DFT results

| formula | space group | system | experimental value | functional | remark | result |
|---|---|---|---|---|---|---|
| face-centered cubic Pd | - | P = 7.5 GPa | Pd (Fm-3m) at ambient pressure: plasma energy = 5.67 eV (from infrared Drude fit, optical) | r2SCAN meta-GGA | - | D(E) averaged from about 0.2 eV below to about 0.2 eV above E_F 1.990 states/eV per atom; mean Fermi speed 3.057 10⁵ m/s; direction-averaged ω_p 7.561 eV; mean ρ_0 × λ over crystal directions 4.304 10⁻¹⁶ Ω m² |
| HfCoB | Pmma | - | - | DFT (PBE) | - | magnetization M 0.00 Bohr magnetons per atom |
| AgCuN | P63/mmc | starting from the P63mc structure | - | PET-OMAD-S (machine-learned potential) | - | E_f 0.75 eV per atom |
| Ni | Fm-3m | - | C12 = 150 GPa (fcc, single crystal), C44 = 125 GPa (cubic, single crystal, 298 K), ordered moment = 0.6 μB (for Ni, reduced to saturation at 0 K), Poisson's ratio = 0.31 (fcc), longitudinal speed of sound = 6040 m/s (298 K), transverse speed of sound = 2990 m/s, or 2.99 km/s | DFT (PBE) | - | elastic stiffness coefficient c12 156.8 GPa; elastic stiffness coefficient c44 127.8 GPa; largest on-site spin moment 0.649 μ_B; isotropic Poisson ratio (VRH) 0.294; polycrystalline longitudinal sound velocity 5.981 km/s; v_t (polycrystal) 3.230 km/s |
| PtNiSi | P63/mmc | P = 5 GPa | - | WC | - | DOS at the Fermi level 0.516 states/eV per atom |
| Al2PAs | P3m1 | +1.2% biaxial strain in the (0001) plane | - | DFT (PBE) | - | lowest zone-center optical phonon frequency (negative if imaginary) 88.58 cm-1; average ε_∞ 8.866 |
| CdMg2ZnS3Se | Cm | (001) in-plane biaxial strain of +1.2% | - | DFT (PBEsol) | - | hole effective mass (harmonic mean over directions) 0.469 m_0; energy relative to the unstrained structure 1.032 meV/atom; average in-plane normal stress (+ tensile, − compressive) 0.647 GPa |
| TaNb2VO10 | Pm | - | - | r2SCAN meta-GGA | doubtful: it includes the strain energy of another functional's geometry | E_f -2.85 eV per atom |
| HfZrSi2 | P21/c | - | - | PET-OMAD-S (machine-learned potential) | - | G_VRH 88.73 GPa; E_Hill 219.8 GPa; maximum zone-centre vibrational frequency of the computational cell 398.9 cm-1; E − E(Pmn21 ordering) 1.799 meV/atom |
| Ti2NbVSi8 | C222 | shear strain of +6.75% between the [010] and [100] directions | - | DFT (PBEsol) | - | average nearest-neighbour interatomic distance 2.490 angstrom; shortest Ti–X distance (X in the first shell) 2.517 angstrom; longest Ti bond length in the first coordination shell 2.783 angstrom |
| MgZnSnO4 | Imma | (001) in-plane biaxial strain of +3% | - | DFT (PBEsol) | doubtful | hole effective mass (harmonic mean over directions) 1.533 m_0 |
| Ga3AlN3As | Amm2 | - | - | MACE-MPA-0 (machine-learned potential) | - | cell volume per atom 14.2 Å³/atom |
| MgO | Fm-3m | - | shear modulus = 129.4 GPa (periclase, 298 K, Voigt-Reuss-Hill average), Young's modulus = 294.7 GPa (ceramic, 298 K, density 3.506 g/cm3), C11 = 291 GPa (single crystal), C12 = 95.1 GPa (rock salt, single crystal, 300 K, Brillouin light scattering with XRD), C44 = 155 GPa (cubic, single crystal, 298 K), Poisson's ratio = 0.18 (rock salt, 293 K) | PET-OMAD-S (machine-learned potential) | - | G_VRH 126.8 GPa; E_Hill 302.2 GPa; elastic stiffness coefficient c11 295.9 GPa; elastic stiffness coefficient c12 97.24 GPa; elastic stiffness coefficient c44 149.3 GPa; isotropic Poisson ratio (VRH) 0.192 |
| Sn2CGe | Cm | - | - | PET-MAD-S 1.6 (machine-learned potential) | - | G_VRH 42.86 GPa; E_Hill 109.0 GPa; isotropic Poisson ratio (VRH) 0.272; estimated Vickers hardness (empirical correlation) 6.472 GPa; polycrystalline longitudinal sound velocity 4.700 km/s; v_t (polycrystal) 2.631 km/s |
| BiNbTe4 | Imma | +0.5% biaxial strain in the (010) plane | - | optB88-vdW | - | energy relative to the unstrained structure 0.225 meV/atom; average in-plane normal stress (+ tensile, − compressive) 0.208 GPa |
| B5N2As3 | Imm2 | - | - | PET-MAD-S 1.6 (machine-learned potential) | without LO-TO splitting | maximum zone-center phonon frequency (no LO-TO splitting) 949 cm-1 |
| NaAgCl2 | P-3m1 | - | - | DFT (PBEsol) | doubtful | hole effective mass (harmonic mean over directions) 1.410 m_0 |
| V2RuFe | P4/mmm | (100) in-plane biaxial strain of +1.6% | - | LAK | doubtful | D(E) averaged from about 0.2 eV below to about 0.2 eV above E_F 0.973 states/eV per atom; spin polarisation near the Fermi level -0.84 %; largest on-site spin moment 2.408 μ_B |
| Mn2Sn4O9F2 | C2/m | - | - | PBE+U | - | cell volume per atom 14.3 Å³/atom |
| CuSnO2 | P4mm | - | - | vdW-DF-cx | doubtful: it relaxed to a cell whose proportions differ from the given one's by over 8% | D(E) averaged from about 0.2 eV below to about 0.2 eV above E_F 0.484 states/eV per atom; mean Fermi speed 3.267 10⁵ m/s |
| CsPbCl2Br perovskite | P4/mmm | uniaxial strain ∥ [100]: -1% | - | DFT (PBEsol) | - | hole effective mass (harmonic mean over directions) 0.159 m_0; energy relative to the unstrained structure 0.748 meV/atom; axial stress under uniaxial loading (tensile positive) -0.594 GPa |
| RuCo2Ni2Si10 | R3m | +3.6% biaxial strain parallel to (0001), zero out-of-plane strain | - | DFT (PBEsol) | - | average nearest-neighbour interatomic distance 2.351 angstrom; shortest Co–X distance (X in the first shell) 2.276 angstrom; longest Co bond length in the first coordination shell 2.391 angstrom |
| GeSi5 | I-4m2 | -1.5% biaxial strain in the (001) plane | - | DFT (PBE) | - | cell volume per atom 20.6 Å³/atom |
| β-Si3N4 | - | P63 before optimization | Si3N4 (cubic spinel, Fd-3m): band gap = 4.8 eV (powder, soft X-ray absorption and emission spectroscopy) | DFT (PBEsol) | - | calculated E_g (direct) 4.379 eV |